Computed values

ordered Zr$_{0.5}$Ti$_{0.5}$O$_2$ (space group Cmmm), +1.2% equibiaxial strain in (001) by PET-MAD-S 1.6 (machine-learned potential) → volume 11.8 Å³/atom
ordered ZrGe$_{0.5}$Si$_{0.5}$O$_4$ (space group P3), +0.75% [11$\bar{2}$0] uniaxial strain by GGA-PBEsol → volume 24.1 Å³/atom
NbRh (space group P4/mmm) by optB88-vdW → volume 16.0 Å³/atom; vs measured: volume 15.38 Å³/atom (diffraction)
WHfS$_3$Te (space group P3m1) by r2SCAN+D3(BJ) → volume 21.8 Å³/atom
ZnSnO$_3$ (space group C2/m), -3% [001] uniaxial strain by PW91 → volume 12.6 Å³/atom
NbAs (space group I4$_1$md), +1.2% equibiaxial strain in (001) by GGA-PBE → volume 17.9 Å³/atom; vs measured: unstrained NbAs (I41md): volume 17.39 Å³/atom (diffraction)
C15 CaAl$_2$ (space group Fd$\bar{3}$m), at 0.5 GPa by PBEsol+D3 → volume 20.3 Å³/atom; vs measured: CaAl2 (Fd-3m) at ambient pressure: volume 21.49 Å³/atom (diffraction)
ordered Sc$_{0.5}$Al$_{0.5}$N (space group P3m1) by SevenNet-0 (machine-learned potential) → volume 12.5 Å³/atom
NbMoN2 (space group P3m1) by GGA-PBEsol → volume 12.3 Å³/atom
YGaSn (space group P$\bar{6}$2m) by PET-OMAD-S (machine-learned potential) → volume 22.7 Å³/atom
Nb$_5$Se$_4$ (space group I4/m) by GFN1-xTB (tight binding) → volume 18.0 Å³/atom
BaCaTi2O6 (space group P4/mmm) by PET-OMAD-S (machine-learned potential) → volume 11.9 Å³/atom
ordered Mg$_{0.25}$Cd$_{0.5}$Hg$_{0.25}$S (space group P1), P1 site ordering, fraction of unlike pairs = 56% by MACE-MPA-0 (machine-learned potential) → volume 25.7 Å³/atom
La$_2$AuAgAl$_6$ (space group P4mm), +2% [010] uniaxial strain by PET-OMAD-S (machine-learned potential) → volume 20.6 Å³/atom
2H-PbI2 (space group P-3m1) by rev-vdW-DF2 → volume 42.4 Å³/atom; vs measured: volume 41.79 Å³/atom (diffraction)
rock-salt MnO by GGA-PBE (remark: not the ground state) → volume 11.0 Å³/atom; vs measured: volume 10.97 Å³/atom (diffraction)